Formula; Symmetry; Case; Theory; Cell volume per atom [Å3/atom]; experiment
Cu1 Ni3 Si2; P6/mmm, no. 191; -; MACE-MPA-0 (machine-learned potential); 13.2; -
Al1 As3 Ga3 Sb1; Pmm2, no. 25; -; DFT-HSE06; 24.4; -
B1 Ga2 In2 Sb5; I-4m2, no. 119; -; WC; 29.0; -
Bi1 In1 O2 Y6; Fm-3m, no. 225; -; AM05; 21.3; -
Pd2 Si4 Ti1 V1; P4/mmm, no. 123; -; DFT (LDA); 13.2; -
LaLuNb2O8; Cm; -2% biaxial strain in the (001) plane; PET-MAD-S 1.6 (machine-learned potential); 12.9; -
InZn; Fd-3m; -; DFT-r2SCAN; 21.1; -
Al2 Sr1; I41/amd, no. 141; -; PET-MAD-S 1.6 (machine-learned potential); 27.4; -
Ti4Al3; I4/mmm; -; rSCAN; 16.4; -
Ga2 In2 N3 Sb1; R3m, no. 160; at a pressure of 4 GPa; DFT (LDA); 16.3; -
Al2 As1 Ga2 P1 Sb2; Amm2, no. 38; -; SevenNet-0 (machine-learned potential); 25.8; -
magnetite (Fe3O4); -; under uniaxial strain of +1.5% in the [001] direction; SevenNet-0 (machine-learned potential); 11.3; unstrained Fe3O4 (Fd-3m): volume 10.57 Å³/atom (diffraction)
Al1 As3 In3 Sb1; Pmm2, no. 25; -; DFT-r2SCAN; 28.4; -
B1 Bi1 Ca1 O4; C2/m, no. 12; -; DFT-PBEsol; 13.1; -
C2 K1 Pd1 Rb1; P3m1, no. 156; -; DFT-HSE06; 25.7; -
Bi2 Li5 Rb1; P3m1, no. 156; -; DFT-PBEsol; 26.7; -
Al1 Ga3 N1 Sb3; Pmm2, no. 25; -; DFT-PBEsol; 22.7; -
Y2O2ClI; P4mm; -; WC; 20.4; -
Ge3 Sn2; R3m, no. 160; -; PET-OMAD-S (machine-learned potential); 27.4; -
Ga6N2P2SbAs; P1; -; MACE-MPA-0 (machine-learned potential); 19.0; -
In1 Sc1 Te2; R-3m, no. 166; -; BEEF-vdW; 32.4; -
Mn4 Rh1 Ta1; F-43m, no. 216; -; PET-OMat-S (machine-learned potential); 12.5; -
AgCuMgSiTe4; I-4; -; DFT-r2SCAN; 29.5; -
Ge1 Si3; P-4m2, no. 115; -; PET-OMAD-S (machine-learned potential); 20.6; -